First-principles data

crystal & space group & case & experiment & method & result \\
\hline
A15 V$_3$Sn & No. 223 & -3.6% strain applied along the [111] axis & - & r2SCAN & density of states within about 0.2 eV of the Fermi level 1.270 states/eV per atom; energy relative to the unstrained cell 3.264 meV/atom; uniaxial stress, positive in tension -2.299 GPa \\
CoAgCu$_3$ intermetallic & No. 160 & - & - & r2SCAN & density of states within about 0.2 eV of the Fermi level 0.423 states/eV per atom; spin polarisation near the Fermi level -33.94 %; largest spin moment on one atom 1.958 μB \\
VPt$_3$ intermetallic & No. 59 & - & - & r2SCAN+rVV10 & density of states within about 0.2 eV of the Fermi level 0.824 states/eV per atom; energy relative to the Pm-3m structure 28.41 meV/atom \\
B1 UAs & - & - & ordered moment 2.2 μB (for U) & r2SCAN & density of states within about 0.2 eV of the Fermi level 1.584 states/eV per atom; mean Fermi velocity 1.390 10⁵ m/s; spin polarisation near the Fermi level 82.74 %; largest spin moment on one atom 2.596 μB; energy relative to the Pm-3m structure -186.8 meV/atom \\
TaTi intermetallic & No. 129 & +1.5% equibiaxial strain in (100) & - & SCAN & density of states within about 0.2 eV of the Fermi level 1.699 states/eV per atom; mean Fermi velocity 3.375 10⁵ m/s; energy relative to the unstrained cell 3.960 meV/atom; mean in-plane stress, positive in tension 2.505 GPa \\
La$_2$TiN$_2$Te$_2$ & No. 139 & lattice fixed to that of La$_2$TiN$_2$Se$_2$ & - & PBEsol & density of states within about 0.2 eV of the Fermi level 0.094 states/eV per atom \\
UPS & No. 129 & - & ordered moment 1.6 μB (ZrSiS type, for U) & BEEF-vdW & density of states within about 0.2 eV of the Fermi level 1.453 states/eV per atom; spin polarisation near the Fermi level 84.29 %; largest spin moment on one atom 2.331 μB \\
Sc2AsTe & P63/mmc & - & - & HSE12 & density of states within about 0.2 eV of the Fermi level 0.398 states/eV per atom \\